Computed values

compound	space group	case	theory	remark	result	observed
tetragonal CdLaZn4	P4/mmm, no. 123	-	PBEsol	-	electronic density of states near the Fermi level (within about 0.2 eV) 0.412 states/eV per atom; elastic stiffness coefficient c11 56.28 GPa; elastic stiffness coefficient c12 66.09 GPa; elastic stiffness coefficient c13 56.64 GPa; elastic stiffness coefficient c33 122.1 GPa; elastic stiffness coefficient c44 42.71 GPa	-
hexagonal BiAgCd	P6_3mc, no. 186	constrained to the SrAgBi lattice	mBEEF	-	electronic density of states near the Fermi level (within about 0.2 eV) 0.239 states/eV per atom	-
trigonal Y3GeS2	P-3m1, no. 164	-	LDA	-	electronic density of states near the Fermi level (within about 0.2 eV) 0.331 states/eV per atom	-
cubic Zn2AuTa	Fm-3m, no. 225	-	HSE06	-	electronic density of states near the Fermi level (within about 0.2 eV) 0.480 states/eV per atom; average band velocity magnitude at E_F 4.330 10⁵ m/s	-
monoclinic NiPt2Co	P2/m, no. 10	-	r2SCAN+SOC	-	electronic density of states near the Fermi level (within about 0.2 eV) 0.614 states/eV per atom; maximum spin magnetic moment on a single atom 2.098 μB; maximum absolute site-resolved orbital moment m_orb 0.068 μB	-
cubic Cu5Sc	F-43m, no. 216	-	LDA	-	electronic density of states near the Fermi level (within about 0.2 eV) 0.570 states/eV per atom	-
layered LiMoO2	R-3m	-	LDA	-	electronic density of states near the Fermi level (within about 0.2 eV) 0.236 states/eV per atom; average band velocity magnitude at E_F 6.719 10⁵ m/s	-
hexagonal Al2PtHf6	P-62m, no. 189	-	vdW-DF-cx	-	electronic density of states near the Fermi level (within about 0.2 eV) 0.851 states/eV per atom	-
Mg2AuAg	I-4m2	-	OFR2	-	electronic density of states near the Fermi level (within about 0.2 eV) 0.209 states/eV per atom; average band velocity magnitude at E_F 10.73 10⁵ m/s; energy per atom referenced to the Fm-3m structure 44.57 meV/atom	-
orthorhombic iron ditelluride	-	-	PBEsol	-	electronic density of states near the Fermi level (within about 0.2 eV) 0.126 states/eV per atom; polycrystalline shear modulus in the Voigt-Reuss-Hill approximation 81.74 GPa; Young's modulus (Voigt–Reuss–Hill average) 196.9 GPa; ν (Hill average) 0.204; polycrystalline longitudinal elastic wave velocity v_l 5.102 km s⁻¹; isotropic aggregate V_S 3.110 km s⁻¹	-
orthorhombic MgAgSr2	Amm2, no. 38	constrained to the Sr2AgZn lattice	r2SCAN+D3(BJ)	-	electronic density of states near the Fermi level (within about 0.2 eV) 0.711 states/eV per atom; average band velocity magnitude at E_F 4.195 10⁵ m/s	-
CrB-type VB	Cmcm	-	PBEsol	-	electronic density of states near the Fermi level (within about 0.2 eV) 0.304 states/eV per atom; average band velocity magnitude at E_F 4.035 10⁵ m/s; ħω_p (directional average) 4.156 eV; direction-averaged ρλ 12.88 10⁻¹⁶ Ω m²	-
orthorhombic SnCu2Te3	Imm2, no. 44	(001) plane strained biaxially by +1.6%, remaining dimensions unchanged	LAK	-	electronic density of states near the Fermi level (within about 0.2 eV) 0.082 states/eV per atom	-
trigonal PbGe4C	P3m1, no. 156	-	LDA	-	electronic density of states near the Fermi level (within about 0.2 eV) 0.324 states/eV per atom	-
rock-salt ZrN	Fm-3m	-3% biaxial strain in the (111) plane	r2SCAN	-	electronic density of states near the Fermi level (within about 0.2 eV) 0.305 states/eV per atom; average band velocity magnitude at E_F 10.32 10⁵ m/s; ħω_p (directional average) 8.803 eV; intraband plasma energy for polarisation parallel to the basal plane 8.862 eV; Drude ħω_p (c-axis component) 8.684 eV; direction-averaged ρλ 6.969 10⁻¹⁶ Ω m²	ZrN (Fm-3m): plasma energy 7.35 eV (film, 295 K, Drude-Lorentz fit to published optical spectra), plasma energy 7.66 eV (film, 295 K, Drude-Lorentz fit to published optical spectra)
W5Ag	Cmmm	-1% biaxial strain in the (001) plane	HSE06	-	electronic density of states near the Fermi level (within about 0.2 eV) 0.488 states/eV per atom; energy relative to the unstrained structure 5.122 meV/atom; mean in-plane stress σ_∥ (positive = tensile) -5.390 GPa	-
In2PSb	C2/m	-	HSE06	-	electronic density of states near the Fermi level (within about 0.2 eV) 0.373 states/eV per atom; average band velocity magnitude at E_F 9.439 10⁵ m/s	-
trigonal WTaS2Te2	P3m1, no. 156	-	BEEF-vdW	-	electronic density of states near the Fermi level (within about 0.2 eV) 0.564 states/eV per atom	-
TiSnSe4	P-3m1	-	rev-vdW-DF2	-	electronic density of states near the Fermi level (within about 0.2 eV) 0.183 states/eV per atom; polycrystalline shear modulus in the Voigt-Reuss-Hill approximation 19.41 GPa; Young's modulus (Voigt–Reuss–Hill average) 49.05 GPa; elastic stiffness coefficient c11 106.4 GPa; elastic stiffness coefficient c12 26.98 GPa; elastic stiffness coefficient c13 15.70 GPa	-
monoclinic TaCaBa2S6	C2/m, no. 12	-	PBEsol	-	electronic density of states near the Fermi level (within about 0.2 eV) 0.616 states/eV per atom; polycrystalline shear modulus in the Voigt-Reuss-Hill approximation 15.77 GPa; Young's modulus (Voigt–Reuss–Hill average) 43.19 GPa; ν (Hill average) 0.369; polycrystalline longitudinal elastic wave velocity v_l 4.056 km s⁻¹; isotropic aggregate V_S 1.847 km s⁻¹	-
Ba2AlAu	P3m1	on the lattice of Ba2MgAu	SG4	-	electronic density of states near the Fermi level (within about 0.2 eV) 1.187 states/eV per atom; average band velocity magnitude at E_F 2.543 10⁵ m/s; ħω_p (directional average) 2.440 eV; intraband plasma energy for polarisation parallel to the basal plane 2.576 eV; Drude ħω_p (c-axis component) 2.144 eV; direction-averaged ρλ 25.02 10⁻¹⁶ Ω m²	-
cubic trinickel silicide	Pm-3m, no. 221	+2.25% [110]/[001] shear strain	HSE06	-	electronic density of states near the Fermi level (within about 0.2 eV) 0.341 states/eV per atom; average band velocity magnitude at E_F 1.922 10⁵ m/s; energy relative to the unstrained structure 2.199 meV/atom; shearing stress (τ) 3.099 GPa	-
tetragonal PtTa	P4/nmm, no. 129	-	LDA	-	electronic density of states near the Fermi level (within about 0.2 eV) 0.479 states/eV per atom; average band velocity magnitude at E_F 5.513 10⁵ m/s	-
trigonal InCu2PdCo	P3m1, no. 156	-	mBEEF	not the ground state	electronic density of states near the Fermi level (within about 0.2 eV) 0.473 states/eV per atom; spin polarization ratio near the Fermi energy -24.60 %; maximum spin magnetic moment on a single atom 1.933 μB	-
orthorhombic Ti3HfN4	Pmm2, no. 25	-	rSCAN	-	electronic density of states near the Fermi level (within about 0.2 eV) 0.333 states/eV per atom	-
tetragonal CuPtAg	P4/nmm, no. 129	-	HSE06	-	electronic density of states near the Fermi level (within about 0.2 eV) 0.262 states/eV per atom; polycrystalline shear modulus in the Voigt-Reuss-Hill approximation 37.10 GPa; Young's modulus (Voigt–Reuss–Hill average) 102.6 GPa; elastic stiffness coefficient c11 210.5 GPa; elastic stiffness coefficient c12 85.99 GPa; elastic stiffness coefficient c13 142.7 GPa	-
tetragonal Ga6ZnAg	P4/mmm, no. 123	constrained to the MgZnGa6 lattice	WC	-	electronic density of states near the Fermi level (within about 0.2 eV) 0.365 states/eV per atom	-
rhombohedral WCoF6	R-3, no. 148	-	PBEsol	-	electronic density of states near the Fermi level (within about 0.2 eV) 0.734 states/eV per atom; spin polarization ratio near the Fermi energy -100 %; maximum spin magnetic moment on a single atom 2.361 μB	-
ZrCu2Cd	Fm-3m	-	HSE06	-	electronic density of states near the Fermi level (within about 0.2 eV) 0.268 states/eV per atom; average band velocity magnitude at E_F 6.575 10⁵ m/s	-
monoclinic MoW4Nb	C2/m, no. 12	at 6 gigapascals	LAK	-	electronic density of states near the Fermi level (within about 0.2 eV) 0.344 states/eV per atom	-
trigonal SnNbSSe3	P3m1, no. 156	-	MN15-L	-	electronic density of states near the Fermi level (within about 0.2 eV) 0.419 states/eV per atom	-
rhombohedral NiCoHfSi3	R3m, no. 160	-	PBEsol	-	electronic density of states near the Fermi level (within about 0.2 eV) 0.351 states/eV per atom; polycrystalline shear modulus in the Voigt-Reuss-Hill approximation 63.39 GPa; Young's modulus (Voigt–Reuss–Hill average) 169.1 GPa; elastic stiffness coefficient c11 270.9 GPa; elastic stiffness coefficient c12 111.3 GPa; elastic stiffness coefficient c13 124.2 GPa	-